DFT results

Calculations on AlGaSe3TeZn (space group P1, No. 1) with PET-OMAD-S (machine-learned potential) yield a ΔEf of -0.61 eV per atom. Experiment gives LaNbO4 (C2/c) an optical gap of 4.35 eV (from a fit that allows for excitons, at an unstated temperature, by diffuse reflectance, on a powder). With HSE, we obtain for fergusonite lanthanum niobate (space group C2/c, No. 15) (+2% equibiaxial strain in (010), other strain components zero) a calculated electronic band gap of 5.36 eV. Calculations on Ba2CdF6 (space group Immm, No. 71) with GGA-PBEsol yield a conduction-band effective mass of 0.60 m₀. With GGA-PBEsol, we obtain for GeLiRh2 (space group Immm, No. 71) a DOS within ~0.4 eV of EF of 0.281 states/eV per atom. With PET-OMat-S+D3(BJ) (machine-learned potential), we obtain for BiPSiZn (space group I2_12_12_1, No. 24) a cell volume per atom of 23.9 Å^3/atom. With optPBE-vdW, we obtain for GaLu2 (space group I4/mmm, No. 139) a lowest zone-centre optic mode frequency (negative when imaginary) of 82.88 cm^-1. Calculations on MgSiV (space group P4/nmm, No. 129) (under an applied pressure of 4 GPa) with HSE yield a calculated electronic band gap of 0.00 eV. Calculations on TaW5 (space group Cmmm, No. 65) with HISS yield a DOS within ~0.2 eV of EF of 0.204 states/eV per atom, a VRH shear modulus G of 160.3 GPa, an E_Hill of 413.5 GPa, a Poisson's ratio νH in the Hill approximation of 0.289, an aggregate compressional wave velocity VP of 5.335 km/s and an isotropic aggregate VS of 2.904 km/s.